Calculations on TaSbO5 (Cmcm) with PET-MAD-S 1.6 (machine-learned potential) yield an atomic volume of 18.1 Å³ per atom.

Calculations on AlP (No. 187) (external pressure of 2 GPa) with LDA (VWN) yield a DOS within ~0.2 eV of EF of 0.328 states/eV per atom and an average electron speed at the Fermi level of 11.09 10⁵ m/s.

Calculations on ordered Zr0.5Hf0.5S2 (No. 115) with MACE-MPA-0 (machine-learned potential) yield an E_form of -1.30 eV atom⁻¹.

Calculations on Ca3SiSe (No. 74) with HSE yield a calculated Eg (direct) of 0.921 eV.

Calculations on LiC (No. 71) with HSE yield a calculated Eg of 4.58 eV.

Calculations on Al5B2P7 (No. 44) with PET-OMat-S+D3(BJ) (machine-learned potential) yield a minimum optical phonon frequency ω_min at the Γ point (imaginary modes negative) of 87.75 1/cm.

With GGA-PBEsol, we obtain for ordered Si0.5Sn0.5 (No. 69) (-3.6% biaxial strain in (010), no Poisson relaxation) an average nearest-neighbor distance of 2.449 Å, a shortest Sn–X distance (X in the first shell) of 2.559 Å and a longest Sn–neighbour distance in the first coordination sphere of 2.694 Å.

Calculations on a freestanding sheet of AuGaSSe (in the InGaSSe lattice) with GGA-PBEsol yield a DOS within ~0.2 eV of EF of 0.593 states/eV per atom.

Calculations on GdLuO3 (No. 156) with GGA-PBEsol yield an E_form of -3.65 eV atom⁻¹.

With PET-OMAD-S+D3(BJ) (machine-learned potential), we obtain for NaCl-type AgI an atomic volume of 25.5 Å³ per atom. As measured, AgI (P6mm) has a volume of 34.45 Å³/atom (diffraction).

Calculations on ε-Cu3Sn (No. 59) (under biaxial strain of -1.2% in the (001) plane) with DFT-LDA yield an atomic volume of 13.4 Å³ per atom. In the lab, unstrained Cu3Sn (Pmmn) shows a volume of 14.05 Å³/atom (diffraction).

With PBE+U, we obtain for Sr2HfTiO6 (P4/mmm) (-0.5% uniaxial strain along [100]) (remark: doubtful) a hole effective mass (harmonic mean over directions) of 1.234 mₑ.

Calculations on SnGeSiS6 (No. 9) (external pressure of 1 GPa) with PBE0@PBE yield a calculated Eg of 3.40 eV.

With GGA-PBEsol, we obtain for ordered In1.5Ga0.5O3 (No. 155) (remark: doubtful) a hole effective mass (harmonic mean over directions) of 1.657 mₑ.

Calculations on a freestanding sheet of Sn6MgZnO8 (strained +1% along both in-plane axes) with r²SCAN yield an electron effective mass m* of 0.71 mₑ.

With GGA-PBEsol, we obtain for Mn2SiO4 (No. 227) (remark: not the ground state; doubtful) a calculated Eg of 0.00 eV.